Calculated properties

compound; symmetry; system; theory; cell volume per atom [Å3/atom]; experiment
ZrSnTe4; I-4; -; DFT-LDA; 35; -
Sr4Te3; R-3m; -; optB88-vdW; 41; -
Zn4HgO5; I4/m; -; r2SCAN meta-GGA; 11; -
Li5CuO4; C2/m; -1% biaxial strain in the (100) plane; DFT (PBEsol); 9; -
VAu3; P4/nmm; -; HSE06 hybrid DFT; 17; -
CuGa2AsSe2; I-4m2; -; r2SCAN meta-GGA; 22; -
Ba3ZnCdSb4; Cm; -; AM05; 34; -
CdHg3Te4; Amm2; -; HSE12; 35; -
SrLaAg2Ga2; P-3m1; +1.2% uniaxial strain along [11-20]; DFT (PBEsol); 24; -
A15 V3As; Pm-3n; -; revTPSS; 13; -
MoAlSi; Fdd2; -; DFT-LDA; 14; -
SrYIn4; I-4m2; -; DFT-LDA; 28; -
HgZn3Se4; Amm2; -; DFT-LDA; 23; -
Pd3FeZn2; P4/mmm; -; DFT (PBEsol); 14; -
AgCNS; Pnnm; -0.75% biaxial strain in the (001) plane; MACE-MPA-0 (machine-learned potential); 22; unstrained AgCNS (Pnnm): volume 20.16 Å³/atom (diffraction)
Ba2Zn3Sn; Pmm2; -; PBEsol+D3(BJ); 27; -